Simulation summary

When fluorite-type LuH₂ ((001) in-plane biaxial strain of +2.25%) is calculated with PET-MAD-S 1.6 (machine-learned potential), the lowest Γ-point phonon frequency excluding acoustic modes (imaginary reported as negative) is 1003 1/cm.

We ran DFT-PBEsol on cassiterite (SnO₂) (uniaxially strained by +1% along [001]) and found that its average transverse strain is -0.364 %.

We ran DFT (LDA) on Y3GaN4 (P-4m2) and found that its atomic volume is 15.7 Å³/atom.

We ran DFT-PBEsol on BeZnS2 (P63mc) and found that its K_0 is 86 GPa.

When B2 ZnY (uniaxially strained by +1.5% along [001]) is calculated with MACE-MPA-0 (machine-learned potential), the energy difference ΔE with respect to the unstrained lattice is 0.907 meV per atom and the σ (uniaxial, tension positive) is 0.835 GPa.

We ran DFT-PBEsol on InBN₂ (P4̄m2) ((110) in-plane biaxial strain of +0.5%) and found that its modulus of rigidity (Hill average) is 114.2 GPa, its Hill-averaged Young's modulus is 291.1 GPa, its energy difference ΔE with respect to the unstrained lattice is 0.478 meV per atom, its mean in-plane stress σ_∥ (positive = tensile) is 1.783 GPa and its ν_H is 0.275.

We ran DFT-PBEsol on O3-ScNaO₂ (R3̄m) ((0001) in-plane biaxial strain of +1%) and found that its atomic volume is 11.8 Å³/atom. Measurements on unstrained ScNaO2 (R-3m) find a volume of 11.77 Å³/atom (diffraction).

When Ca2NCl (R-3m) (on the lattice of Sr2NCl) is calculated with DFT-HSE06, the theoretical energy gap is 3.17 eV.

When CuAu-ordered Ga₀.₅Al₀.₅N is calculated with DFT-PBE, the direction-averaged hole mass m_h (harmonic mean) is 0.519 m₀.

We ran SevenNet-0 (machine-learned potential) on MgGeO₂ (R3̄m) and found that its modulus of rigidity (Hill average) is 41.66 GPa, its Hill-averaged Young's modulus is 113.4 GPa, its stiffness matrix element C11 is 213.4 GPa, its stiffness matrix element C12 is 51.70 GPa, its stiffness matrix element C13 is 107.3 GPa and its stiffness matrix element C33 is 321.2 GPa.

When LaZn (Pm-3m) (-0.5% biaxial strain in the (110) plane) is calculated with DFT-PBEsol, the density is 6.802 g cm⁻³, the average distance from each atom to its closest neighbor is 3.179 Å, the minimum first-shell distance around Zn is 3.179 Å, the first-shell Zn bond distance (max.) is 3.196 Å and the strain component in the direction normal to (110) is 0.312 %.

When body-centered cubic Li (under 1 GPa) is calculated with DFT-r2SCAN, the atomic volume is 19.6 Å³/atom. Experimentally, Li (Im-3m) at ambient pressure has a volume of 21.63 Å³/atom (293 K, diffraction).

We ran PET-OMat-S (machine-learned potential) on L12 TaCo3 (Pm-3m) (-1% uniaxial strain along [001]) and found that its energy difference ΔE with respect to the unstrained lattice is 0.826 meV per atom and its σ (uniaxial, tension positive) is -2.152 GPa.

When ordered Sc₀.₅Ga₀.₅N (P3m1) is calculated with DFT-PBEsol (remark: without LO-TO splitting), the maximum zone-center phonon frequency (no LO-TO splitting) is 617 1/cm.

When cubic ZnS (+3% biaxial strain in (001), no Poisson relaxation) is calculated with Stillinger-Weber (force field), the energy difference ΔE with respect to the unstrained lattice is 16.63 meV per atom and the mean in-plane stress σ_∥ (positive = tensile) is 4.349 GPa.

When Heusler InCu₂Zr is calculated with DFT (LDA), the atomic volume is 15.4 Å³/atom. As measured, it has a volume of 16.15 Å³/atom (diffraction).

When AgMo₃ (P4/mmm) is calculated with r²SCAN+SOC, the average DOS within approximately ±0.2 eV of the Fermi level is 0.699 states/eV per atom and the average v_F is 5.863 10⁵ m/s.

When TaAs (I4₁md) is calculated with PET-OMAD-S (machine-learned potential), the modulus of rigidity (Hill average) is 91.01 GPa, the Hill-averaged Young's modulus is 233.5 GPa, the stiffness matrix element C11 is 288.5 GPa, the stiffness matrix element C12 is 156.6 GPa, the stiffness matrix element C13 is 126.9 GPa and the stiffness matrix element C33 is 231.9 GPa.

When Mg2TeSe (Cm) is calculated with DFT-PBEsol, the atomic volume is 29.6 Å³/atom.

We ran DFT-PBEsol on Li₈TeO₃ (Pm3̄m) (remark: doubtful: the cell and its end members may not have kept one structure) and found that its ΔH_mix relative to Li₂O (Fm3̄m) and Li₂Te (Fm3̄m) is 298.8 meV per atom.

When B2 PtAl (Pm-3m) is calculated with DFT-PBEsol, the unit-cell parameter a is 3.061 Å, the density is 12.86 g cm⁻³, the average distance from each atom to its closest neighbor is 2.651 Å and the mean bond length at the Pt site for 8-fold coordination is 2.651 Å. Experimentally, PtAl (P213) has a density of 12.8 g/cm³ (X-ray).

We ran PET-OMAD-S (machine-learned potential) on Al3GaN4 (P-4m2) and found that its K_0 is 191 GPa.

We ran AM05 on WNbCN (P3m1) and found that its theoretical energy gap is 0.00 eV.

When ordered Nb₀.₅Ta₀.₅W (Cmm2) is calculated with rev-vdW-DF2, the atomic volume is 16.8 Å³/atom.

When SnGeO4 (I41/a) is calculated with PET-OMAD-S (machine-learned potential), the modulus of rigidity (Hill average) is 52.86 GPa, the Hill-averaged Young's modulus is 145.0 GPa, the stiffness matrix element C11 is 365.4 GPa, the stiffness matrix element C12 is 166.2 GPa, the stiffness matrix element C13 is 122.3 GPa and the stiffness matrix element C33 is 216.9 GPa.

We ran DFT-PBE on ordered Cs₀.₇₅K₀.₂₅F (Pm3̄m) and found that its electron effective mass is 0.47 m₀.

When cubic Li₂S is calculated with DFT-PBE, the atomic volume is 15.5 Å³/atom. In the lab, it shows a volume of 15.62 Å³/atom (diffraction).

When CuAu-ordered In₀.₅Ga₀.₅P (P4̄m2) ((001) in-plane biaxial strain of -1%) is calculated with DFT-PBE, the electron effective mass is 0.09 m₀. In the lab, In0.5Ga0.5P (alloy, F-43m) shows an electron mass of 0.092 m_e (film, optically detected cyclotron resonance).

We ran DFT-PBEsol on ordered In₀.₇₅Ga₀.₂₅As (P4̄m2) and found that its atomic volume is 26.8 Å³/atom.

We ran DFT (LDA) on YLaO₃ (P3m1) (under 6 GPa) and found that its electron effective mass is 0.99 m₀.

We ran SevenNet-0 (machine-learned potential) on CsCl-type CuPd ((001) in-plane biaxial strain of +2.4%) and found that its lowest Γ-point phonon frequency excluding acoustic modes (imaginary reported as negative) is 185.2 1/cm.

When cubic perovskite TaKO₃ (uniaxially strained by -4.5% along [001]) is calculated with rVV10, the theoretical energy gap is 2.12 eV. Measurements on unstrained TaKO3 (Pm-3m) find a band gap of 3.42 eV.